DFT results

1. Li5TaO5 (C2/m), -0.75% uniaxial strain along [100]: DFT (PBE) lattice parameter a 9.746 angstrom, b-axis length 4.027 angstrom, c-axis length 5.844 angstrom, density 4.516 g/cm³, average nearest-neighbour interatomic distance 1.971 angstrom, shortest O nearest-neighbour distance 1.939 angstrom
2. orthorhombic WFe (Cmmm, no. 65), ε_biax = -3.6% in the (001) plane: DFT (PBEsol) lattice parameter a 3.016 angstrom, b-axis length 4.037 angstrom, c-axis length 4.204 angstrom, density 15.55 g/cm³, average nearest-neighbour interatomic distance 2.520 angstrom, shortest W nearest-neighbour distance 2.520 angstrom
3. orthorhombic ordered Al1.5Ga0.5NAs (Fmm2, no. 42): DFT (PBE) lattice parameter a 7.050 angstrom, b-axis length 7.272 angstrom, c-axis length 10.18 angstrom, density 4.182 g/cm³, average nearest-neighbour interatomic distance 2.107 angstrom, shortest Ga nearest-neighbour distance 2.168 angstrom
4. rhombohedral MgZn6Se7 (R3m, no. 160), ε_biax = +1.6% in the (0001) plane: DFT (PBE) lattice parameter a 4.145 angstrom, c-axis length 69.40 angstrom, density 4.676 g/cm³, average nearest-neighbour interatomic distance 2.494 angstrom, shortest Se nearest-neighbour distance 2.483 angstrom, longest Se bond length in the first coordination shell 2.601 angstrom
5. monoclinic WGeSi (Cm, no. 8): r2SCAN meta-GGA lattice parameter a 12.23 angstrom, b-axis length 4.624 angstrom, c-axis length 4.613 angstrom, density 11.06 g/cm³, average nearest-neighbour interatomic distance 2.619 angstrom, ∠(a, c) of the conventional cell 100.7 deg
6. monoclinic BiSbSeTe2 (Cm, no. 8): DFT (PBEsol) lattice parameter a 20.08 angstrom, b-axis length 4.236 angstrom, c-axis length 7.314 angstrom, density 7.148 g/cm³, average nearest-neighbour interatomic distance 2.963 angstrom, ∠(a, c) of the conventional cell 96.78 deg
7. tetragonal YScAlN3 (I4mm, no. 107): DFT (PBE) lattice parameter a 3.268 angstrom, c-axis length 13.49 angstrom, density 4.676 g/cm³, average nearest-neighbour interatomic distance 2.069 angstrom
8. hexagonal K6ZnTe4 (P63mc, no. 186): DFT (PBE) lattice parameter a 10.98 angstrom, c-axis length 8.476 angstrom, density 3.040 g/cm³, average nearest-neighbour interatomic distance 3.179 angstrom, shortest Zn nearest-neighbour distance 2.756 angstrom, longest Zn bond length in the first coordination shell 2.756 angstrom
9. WC-type NbN (P-6m2), at 12 GPa: DFT (PBEsol) lattice parameter a 2.895 angstrom, c-axis length 2.824 angstrom, density 8.662 g/cm³, average nearest-neighbour interatomic distance 2.188 angstrom, shortest N nearest-neighbour distance 2.188 angstrom, longest N bond length in the first coordination shell 2.188 angstrom; vs experiment: NbN (P-6m2) at ambient pressure: a = 2.94, c = 2.79 Å (diffraction); NbN (phase not stated) at ambient pressure: density 8.4 g/cm³ (298 K)
10. Ca2InVO5 (Ima2): PBE+U lattice parameter a 15.42 angstrom, b-axis length 5.724 angstrom, c-axis length 5.546 angstrom
11. monoclinic TiO: DFT (PBEsol) lattice parameter a 9.217 angstrom, b-axis length 4.126 angstrom, c-axis length 5.765 angstrom, density 5.068 g/cm³, average nearest-neighbour interatomic distance 2.021 angstrom, ∠(a, c) of the conventional cell 107.4 deg; vs experiment: a = 9.342 Å (polycrystal, powder XRD, on the paper's own axes), density 4.93 g/cm³ (α, monoclinic, theoretical density)
12. monoclinic Mn2VPO7 (Cm, no. 8): PBE+U lattice parameter a 6.598 angstrom, b-axis length 8.811 angstrom, c-axis length 4.868 angstrom, ∠(a, c) of the conventional cell 102.6 deg